| crystal | space group | system | theory | remark | result | lab value |
|---|---|---|---|---|---|---|
| ruthenium boride (Ru7B3) | P6_3mc, hexagonal | +2% biaxial strain in the (10-10) plane, other dimensions held | DFT (PBEsol) | - | D(E) averaged from about 0.4 eV below to about 0.4 eV above EF 0.912 states/eV per atom; strain energy Es 18.93 meV atom⁻¹; average of the two in-plane principal stresses (tension taken as positive) 13.09 GPa | - |
| TaNbRu6 | P4/mmm | - | PET-MAD-S 1.6 (machine-learned potential) | - | elastic stiffness coefficient c44 148.6 GPa; Poisson's ratio (Hill) 0.341; polycrystalline longitudinal sound velocity 5.322 km s⁻¹; shear sound speed (polycrystalline) 2.617 km s⁻¹; Debye temperature derived from elastic moduli 358.3 K | - |
| B1 NaBr | - | - | DFT (PBEsol) | without LO-TO splitting | highest optical phonon frequency at Γ 138 cm^-1 | NaBr (Fm-3m): highest zone-centre phonon = 135 cm⁻¹ (film, far-infrared transmission) |
| NaLiI6O16 | P-4, tetragonal | -0.8% biaxial strain in the (100) plane | DFT (PBE) | doubtful: the cells may differ in a second way, such as a distortion that only some of them made, so their differences needn't come from the stated change | theoretical density 4.391 g cm⁻³; average nearest-neighbour interatomic distance 1.888 Å; distance from lithium to the closest atom in its first coordination shell 2.173 Å; largest Li–ligand distance in the first coordination shell 2.196 Å; strain perpendicular to the (100) plane 1.979 % | - |